Simulation summary

We ran DFT-PBEsol on monoclinic AlB5As6 in Pm and found that its lattice constant a is 6.076 Å, its lattice constant b is 3.467 Å, its lattice constant c is 8.585 Å, its density is 4.872 g/cm³, its mean distance to the nearest neighbour is 2.096 Å and its mean distance from Al to its 4 nearest neighbours is 2.327 Å.

We ran DFT-PBE on cubic LiNaSe in F-43m and found that its volume is 22.8 Å³ per atom.

We ran DFT-PBEsol on monoclinic AlGaInN3 in P21 and found that its volume is 12.2 Å³ per atom.

We ran DFT-PBEsol on rhombohedral AlInAsSb in R3m and found that its density of states within about 0.2 eV of the Fermi level is 0.442 states/eV per atom and its mean Fermi velocity is 7.994 10⁵ m/s.

We ran r2SCAN0 on trigonal Ga3InSe3S in P3m1 and found that its calculated widest gap near the Fermi level is 2.595 eV and its calculated gap between filled and empty levels is 2.595 eV.

When a (11-20)-oriented surface of trigonal Zn2SSe in P3m1 (slab thickness = 7.8 Å) is calculated with DFT-PBEsol, the ionization potential is 6.02 eV.

In experiments on bulk ZnSnO3 (R-3), the band gap is 3.7 eV (powder, optical absorption). We ran HSE06@PBE on the (001) surface of ZnSnO3 in C2/m (12.0 Å film) and found that its calculated smallest direct gap is 3.062 eV.

When Li2Be2GeS in P4mm is calculated with DFT-HSE06, the calculated widest gap near the Fermi level is 1.014 eV and the calculated gap between filled and empty levels is 1.014 eV.